Simulation summary

Within DFT (r2SCAN), La3Co2NiSn3 (P-62m) is found to have a cell volume per atom of 21.7 Å3/atom. Within SevenNet-l3i5+D3(BJ) (machine-learned potential), LiO2Cl (P4_2/ncm, No. 138) is found to have a cell volume per atom of 13.7 Å3/atom. As measured, it has a volume of 14.35 Å³/atom (293 K, diffraction). HgCdSTe (R3m) was studied in optB88-vdW, where its cell volume per atom equals 31.8 Å3/atom. Ni3Co6NbTi2 (R3m, No. 160) was studied in hybrid DFT (HSE06), where its cell volume per atom equals 11.3 Å3/atom. B11 AgTi (P4/nmm, No. 129) (-0.8% strain applied along the [110] axis) was studied in PET-OMAD-S (machine-learned potential), where its cell volume per atom equals 16.5 Å3/atom. When unstrained AgTi (P4/mmm) is measured, the volume is 17.17 Å³/atom (diffraction). Nb4Cr3N7 (R-3m, No. 166) (at 6 GPa) was studied in PET-OMat-S (machine-learned potential), where its cell volume per atom equals 9.9 Å3/atom. delafossite CuLaO2 (R-3m, No. 166) (under biaxial strain of +1.5% in the (11-20) plane) was studied in hybrid DFT (HSE06), where its cell volume per atom equals 18.4 Å3/atom. Experimentally, unstrained CuLaO2 (R-3m) has a volume of 18.10 Å³/atom (diffraction). Ga3Ni4In (R-3m, No. 166) was studied in PET-OMat-S (machine-learned potential), where its cell volume per atom equals 13.3 Å3/atom.